DFT results

- tetragonal SrCaZn2Cl8 [No. 82]: HSE06 calculated band gap 5.89 eV
- diamond (carbon): HSE06 calculated band gap 5.30 eV [lab value: band gap = 5.5 eV (diamond, 298 K)]
- Ru2IrSi3 [P4/mmm], (101) surface, 8.4 Å film: r2SCAN calculated band gap 0.00 eV
- (100) tetragonal Be3ZnO4 surface [No. 121], 6.0 Å thick: HSE06 calculated band gap 1.64 eV
- monoclinic RuRh4 [No. 12]: r2SCAN calculated band gap 0.00 eV
- (110) cubic In2Ge surface [No. 225], 4.8 Å thick: r2SCAN calculated band gap 0.00 eV
- monoclinic HfPt3Se8 [No. 12], atomically thin sheet, 2-layer slab: r2SCAN calculated band gap 0.68 eV
- monoclinic Ti7Fe5Co [No. 8]: r2SCAN (remark: doubtful) calculated band gap 0.00 eV
- (110) tetragonal CrRh4 surface [No. 87], 12.6 Å thick: v2-sregTM calculated band gap 0.00 eV
- tetragonal VGeO4 [No. 109]: TM calculated band gap 0.71 eV
- (0001) trigonal RhPd surface [No. 164], 8.9 Å thick: r2SCAN+SOC calculated band gap 0.00 eV
- monoclinic MnAsSe [No. 14]: HSE06 calculated band gap 0.00 eV
- (110) cubic La2RuPd surface [No. 225], 7.5 Å thick: HSE06 calculated band gap 0.00 eV
- (001) monoclinic Ac2Cu2O5 surface [No. 12], 9.8 Å thick: HSE06 calculated band gap 0.00 eV
- LaNb2Al4 [I4/mmm], (100) surface, 10.5 Å film: HSE03 calculated band gap 0.00 eV
- monoclinic AlGaBi2S4 [No. 12]: r2SCAN calculated band gap 0.00 eV
- orthorhombic niobium (Nb) [No. 66], (001) surface plane, 7.2 Å thick: HSE12s+SOC calculated band gap 0.00 eV [lab value: bulk Nb (Im-3m): band gap = 0 eV (a metal, no gap)]
- (100) tetragonal Fr2PoCl4Br2 surface [No. 139], 7.7 Å thick: PBEsol calculated band gap 3.15 eV
- (100) monoclinic Ga2Al3P5 surface [No. 5], 8.6 Å thick: HSE06 calculated band gap 1.19 eV
- rhombohedral CoNiAl6 [No. 160]: r2SCAN calculated band gap 0.00 eV
- (11-20) trigonal In2Al2NP3 surface [No. 156], 3.8 Å thick: HSE06 calculated band gap 3.01 eV
- (010) monoclinic RuBiAs surface [No. 14], 12.9 Å thick: SG4 calculated band gap 0.00 eV
- monoclinic Lu2Zr2O7 [No. 12]: HSE06 calculated band gap 5.84 eV
- (100) tetragonal MgZr3N4 surface [No. 139], 6.8 Å thick: HISS calculated band gap 0.00 eV
- monoclinic MgTi5N6 [No. 12]: HSE06 calculated band gap 0.00 eV
- tetragonal PoGa2Se4 [No. 87]: HSE06 calculated band gap 2.21 eV
- Sn3Pb3O8 [Pm]: mTASK calculated band gap 0.63 eV
- rhombohedral Mn3Ge2 [No. 166]: LDA calculated band gap 0.00 eV
- (001) tetragonal ScAu4 surface [No. 87], 8.1 Å thick: optB86b-vdW calculated band gap 0.00 eV
- pyrite palladium diselenide: optB88-vdW calculated band gap 0.00 eV [lab value: PdSe2 (layered pentagonal, Pbca): band gap = 0.5 eV (optical transmission and reflection)]
- triclinic ReSTe [No. 2]: revTPSS calculated band gap 0.76 eV
- (010) orthorhombic CrPdAs surface [No. 62], 7.5 Å thick: HSE06 calculated band gap 0.00 eV